DFT results

- CuCo2Nb in Fm-3m, #225, (110) slab, 10.2 Å film: vdW-DF2 (remark: doubtful: it includes the strain energy of another functional's geometry) surface energy 1.92 J/m²
- CoHf4P in P4/mcc, #124, (101) slab, 4.0 Å film: PBEsol density of states within about 0.2 eV of the Fermi level 1.035 states/eV per atom
- Ga2ZnAuBa in I-4m2, #119: PBEsol volume 21.7 Å³ per atom
- Nb2Ta2As5P3 in Cm, #8, Vac(As)⁰ (next to 2 Nb, 3 P and 1 Ta), 36-atom cell, from the pure elements: r2SCAN+rVV10+SOC defect formation energy 3.15 eV
- ZnLa3N in R-3c, #167, O(N), 1 in 6: SevenNet-l3i5 (machine-learned potential) substitution energy -2.95 eV
- CuPt2 in Pnma, #62, (001) slab, 16.2 Å film: r2SCAN surface energy 1.80 J/m²
- Li2ZrF6 in P-31m: HSE06 volume 11.2 Å³ per atom [experiment: volume = 11.09 Å³/atom (diffraction)]
- Ge2C in I-4m2, #119, N(C), 25% N: GFN1-xTB (tight binding) density of states within about 0.4 eV of the Fermi level 0.191 states/eV per atom
- K2SCl4Br2 in I4/m, #87, (101) slab, 17.0 Å film: HSEsol calculated band gap 2.66 eV
- CdZn2Te3 in Cmc21, (100) surface, 6.6 Å film: r2SCAN+SOC (remark: doubtful: it includes the strain energy of another functional's geometry) surface energy 0.27 J/m²
- Mo3TiSe7Te in P1, #1: rVV10 density of states within about 0.4 eV of the Fermi level 0.441 states/eV per atom
- Y2CaO4 in Cmcm, #63: r2SCAN mean electron mass 0.80 electron masses
- Hf4S2Se5Te in Pm, neutral Te vacancy, 48-atom cell: PBEsol largest spin moment on one atom 0.000 μB
- Al8Nb in C2/m, #12, close pair: r2SCAN shortest distance between the two Nb atoms 3.310 Å
- In2NiPd in Fm-3m, #225, (110) slab, 4.5 Å film: r2SCAN density of states within about 0.2 eV of the Fermi level 0.734 states/eV per atom
- IrMo3 in Pm-3n, #223, Hf(Ir), 1 in 8: r2SCAN lattice constant a 4.994 Å, mean distance from the doped site to its 12 nearest neighbours 2.828 Å, change in volume per atom 1.226 %